{"formula": "Na3AuO", "sg": "Pm-3m", "xc": "r²SCAN", "magnetic moment per atom [μ_B/atom]": 0.00}
{"formula": "HoCo2Ge2", "sg": "I4/mmm", "xc": "r²SCAN", "remark": "4f moments left out", "magnetic moment per atom [μ_B/atom]": 0.00, "measured": "saturation moment per atom = 1.78 μB (in a saturating field, along c, 1.85 K, SQUID magnetization isotherm up to 70 kOe)"}
{"formula": "rubidium tetrathiomolybdate", "sg": "Pnma", "xc": "r²SCANh", "magnetic moment per atom [μ_B/atom]": 0.00}
{"formula": "Ba7ScW8O32", "sg": "P1", "xc": "B3LYP", "remark": "the magnetic order is undecided", "magnetic moment per atom [μ_B/atom]": 0.02}